Computed values

MoPd6Ag [P4/mmm] | r2SCAN | colour CIELAB (L*) 86 | colour CIELAB (a*) 1 | colour CIELAB (b*) 1 | colour CIELAB (C*) 1
TeO2 [Ima2] | HSE06 | computed band gap 3.93 eV; vs expt.: TeO2 (α, P41212): optical gap = 3.75 eV
MgNiAs [P4/nmm] | r2SCAN | bulk modulus 100 GPa
Y2Ru12Si7 [P-6] | r2SCAN | mean Bader basin volume (Y) 14.3 Å³ | mean Bader basin volume (Ru) 16.8 Å³ | mean Bader basin volume (Si) 11.2 Å³
NbNi12Al3 [P4/mmm] | r2SCAN | formation energy -0.40 eV/atom
CuIn3 [Pnma] | r2SCAN | unscreened plasma energy of free electrons 6.95 eV | least unscreened plasma energy over polarisations 5.50 eV | lowest plasmon 11.52 eV | plasmonic quality −ε1/ε2 at 633 nm 2.0 | sunlight absorbed by an opaque piece 13 % | daylight through a 10 nm film 14 %
Ca2NiAl4Ge2 [I4/mmm] | r2SCAN | states at the Fermi level 0.30 per eV per atom
ZnInGaTe3S [P1] | r2SCAN + SOC | valence spin splitting 13 meV | valence spin splitting coefficient α 0.45 eV Å | conduction spin splitting 9 meV | conduction spin splitting coefficient α 0.43 eV Å
NbPd5Zn [P4/mmm] | r2SCAN | mean Bader basin volume (Nb) 12.7 Å³ | mean Bader basin volume (Pd) 17.0 Å³ | mean Bader basin volume (Zn) 11.6 Å³
Fe5O8 [C2/m] | r2SCAN+U shifted to the HSE06 gap | computed onset above band gap 0.25 eV | onset of direct absorption at 10 per μm 3.39 eV | direct absorption at 589 nm 2.0 per μm | efficiency of an ideal solar cell 0.5 μm thick by direct absorption 22.1 %
C10H12CuN4O6S2 [P-1] | r2SCAN+rVV10 | volume 10.1 Å³/atom
HfCo6Ge6 [P6/mmm] | r2SCAN | colour CIELAB (L*) 74 | colour CIELAB (a*) -1 | colour CIELAB (b*) 0.00 | colour CIELAB (C*) 1
Pb4Te3I2 [C2/m] | r2SCAN+rVV10 | field gradient Vzz (I) 10.5 ×10²¹ V/m² | field gradient's asymmetry (I) 0.33 | quadrupole coupling size (I) 174 MHz | highest NQR line (I) 51.3 MHz
Ag6Ga5Al [C2/m] | r2SCAN | reflectance (450 nm) 80 % | reflectance (550 nm) 81 % | reflectance (633 nm) 79 % | reflectance (650 nm) 78 %
KMnO4 [Pnma] | r2SCAN | volume 15.7 Å³/atom; vs expt.: volume = 16.20 Å³/atom (diffraction)
KCuRhBr6 [C2] | r2SCAN+rVV10 | nearest neighbours (Cu–Br) 2.43 Å | nearest neighbours (Rh–Br) 2.47 Å | nearest neighbours (K–Br) 3.21 Å